According to r²SCAN, orthorhombic Al1 Fe2 Ni3 (Cmmm, No. 65) has a saturation magnetisation μ_0M_s of 1.26 T and a spin polarization P at the Fermi energy of -39 %. At the r²SCAN level, monoclinic Ag1 F6 K3 (P2_1/c, No. 14) shows a saturation magnetisation μ_0M_s of 0.13 T. According to r²SCAN, cubic Fe6 Mg1 Sc12 (Im-3, No. 204) has a saturation magnetisation μ_0M_s of 0.22 T and a spin polarization P at the Fermi energy of -9 %. At the r²SCAN level, tetragonal Bi1 Mn1 Pd5 (P4/mmm, No. 123) shows a saturation magnetisation μ_0M_s of 0.45 T and a spin polarization P at the Fermi energy of 15 %. According to r²SCAN, Y8IrPd2 (C2/m) has a saturation magnetisation μ_0M_s of 0.020 T and a spin polarization P at the Fermi energy of 0.0 %. At the r²SCAN+U+rVV10 level, tetragonal Br7 Cs3 Mn1 (P4/mbm, No. 127) shows a saturation magnetisation μ_0M_s of 0.088 T. According to r²SCAN+rVV10, monoclinic Cs2 P2 Rb1 (C2/c, No. 15) has a saturation magnetisation μ_0M_s of 0.063 T and a spin polarization P at the Fermi energy of -100 %. According to r²SCAN, La5Cu2Bi (I4/mcm) has a saturation magnetisation μ_0M_s of 0.022 T and a spin polarization P at the Fermi energy of 11 %. At the r²SCAN level, ZrCrCo4 (F-43m) shows a saturation magnetisation μ_0M_s of 1.45 T and a spin polarization P at the Fermi energy of -56 %. At the r²SCAN level, rhombohedral Co3 Ni2 (R-3m, No. 166) shows a saturation magnetisation μ_0M_s of 1.51 T and a spin polarization P at the Fermi energy of -67 %. When Ni0.4Co0.6 (alloy, fcc, Fm-3m) is measured, the saturation magnetisation is 1.4 T. According to r²SCAN, C14 FeBe2 has a saturation magnetisation μ_0M_s of 0.96 T and a spin polarization P at the Fermi energy of 2 %. In experiments on it, the net moment is 0.647 μB/atom (at 5 K, by magnetisation measurements). According to r²SCAN, VWCr14 (Cmmm) has a saturation magnetisation μ_0M_s of 0.011 T and a spin polarization P at the Fermi energy of -32 %. At the r²SCAN level, hexagonal La1 Pt2 (P6/mmm, No. 191) shows a saturation magnetisation μ_0M_s of 0.051 T and a spin polarization P at the Fermi energy of -18 %. At the r²SCAN level, orthorhombic Co1 Pd1 Pt1 (Cmcm, No. 63) shows a saturation magnetisation μ_0M_s of 0.79 T and a spin polarization P at the Fermi energy of -63 %. According to r²SCAN+U, monoclinic F6 Mn1 Sn2 (C2/c, No. 15) has a saturation magnetisation μ_0M_s of 0.36 T. At the r²SCAN+rVV10 level, Zn-kapellasite (Cu3Zn(OH)6Cl2) shows a saturation magnetisation μ_0M_s of 0.18 T. At the r²SCAN+rVV10 level, orthorhombic Al1 Mn1 Sr2 Te5 (Cmc2_1, No. 36) shows a saturation magnetisation μ_0M_s of 0.16 T and a spin polarization P at the Fermi energy of 94 %. According to r²SCAN, Am(CN2)Cl (P21/m) has a saturation magnetisation μ_0M_s of 0.93 T. According to r²SCAN+U, orthorhombic Ag1 Cu1 F8 Ni2 (Cmmm, No. 65) has a saturation magnetisation μ_0M_s of 0.16 T. At the r²SCAN+rVV10 level, monoclinic Te6 Ti1 V2 (C2/m, No. 12) shows a saturation magnetisation μ_0M_s of 0.16 T and a spin polarization P at the Fermi energy of 43 %. According to r²SCAN+U, monoclinic Ca1 Cr1 O4 Rb1 (P2_1/m, No. 11) has a saturation magnetisation μ_0M_s of 0.098 T. According to r²SCAN+U, orthorhombic La3 O6 Ti1 (Cmc2_1, No. 36) has a saturation magnetisation μ_0M_s of 0.072 T. At the r²SCAN level, hexagonal B4 Mn1 Ta1 (P6/mmm, No. 191) shows a saturation magnetisation μ_0M_s of 0.66 T and a spin polarization P at the Fermi energy of 4 %. At the r²SCAN+U level, orthorhombic Co1 Li1 O9 P3 (P2_12_12_1, No. 19) shows a saturation magnetisation μ_0M_s of 0.23 T. According to r²SCAN, rhombohedral Co9 Hf1 Y2 (R-3m, No. 166) has a saturation magnetisation μ_0M_s of 0.81 T and a spin polarization P at the Fermi energy of -62 %. According to r²SCAN+U, triclinic F7 Mn6 O5 (P1, No. 1) has a saturation magnetisation μ_0M_s of 1.45 T and a spin polarization P at the Fermi energy of 100 %. At the r²SCAN level, SrNp2S5 (P21/c) shows a saturation magnetisation μ_0M_s of 0.38 T. At the r²SCAN level, monoclinic Fe1 Ni2 (C2/m, No. 12) shows a saturation magnetisation μ_0M_s of 1.54 T and a spin polarization P at the Fermi energy of -64 %. Experiment gives Fe1 Ni2 (alloy, Fm-3m) a saturation moment per atom of 1.444 μB (2 K, SQUID). According to r²SCAN, orthorhombic Co5 Fe1 Mn6 (Immm, No. 71) has a saturation magnetisation μ_0M_s of 1.89 T and a spin polarization P at the Fermi energy of 88 %. At the r²SCAN level, rhombohedral Co2 Ga1 Ni1 Sc4 (R-3m, No. 166) shows a saturation magnetisation μ_0M_s of 0.16 T and a spin polarization P at the Fermi energy of 0.0 %. According to r²SCAN, V5Fe4Co (P4/mmm) has a saturation magnetisation μ_0M_s of 0.061 T and a spin polarization P at the Fermi energy of 4 %. At the r²SCAN+rVV10 level, trigonal Cl6 K1 Pa1 Tl1 (P-31c, No. 163) shows a saturation magnetisation μ_0M_s of 0.038 T.